When LiLaMo2O8 (space group I-4) is calculated with DFT (PBEsol), the density is 4.920 g/cm³, the mean distance to the nearest neighbour is 1.889 Å, the lattice constant a is 5.273 Å, the lattice constant c is 11.31 Å and the mean distance from the Mo site to its 4 nearest neighbours is 1.780 Å.

When CaZn5 (space group P6/mmm) is calculated with WC, the density of states within about 0.2 eV of the Fermi level is 0.318 states/eV per atom.

We ran B3LYP on ordered In0.25Ga0.75Sb (space group P-43m) (remark: doubtful: the run may have ended in a false, metastable or unconverged electronic or spin state) and found that its calculated band gap is 0.63 eV. When In0.25Ga0.75Sb (alloy, F-43m) is measured, the band gap is 0.5 eV (polycrystal, 300 K, electrical and optical).

We ran HSE06@PBE on hexagonal cesium cadmium bromide (+2% uniaxial strain along [11-20]) and found that its calculated band gap is 3.96 eV. As measured, unstrained CsCdBr3 (P63/mmc) has an optical gap of 4.1 eV (experimental value quoted from earlier work).

We ran PET-OMat-S (machine-learned potential) on ordered ZnSe0.5Te0.5 (space group Pmmm) and found that its energy of formation is -0.25 eV per atom.

When ordered PbS0.5Se0.5 (space group R-3m) is calculated with DFT (PBE), the volume is 28.5 Å³ per atom.

When Ni3IrGe2Si2 (space group I4mm) (-1% uniaxial strain along [110]) is calculated with optB88-vdW, the calculated band gap is 0.00 eV.

We ran DFT (PBE) on La2CoNiSe6 (space group R-3) and found that its lattice constant a is 7.244 Å, its lattice constant c is 14.29 Å, its density is 6.667 g/cm³, its mean distance to the nearest neighbour is 2.576 Å, its shortest distance from Ni to its first shell of neighbours is 2.506 Å and its longest distance from Ni to its first shell of neighbours is 2.506 Å.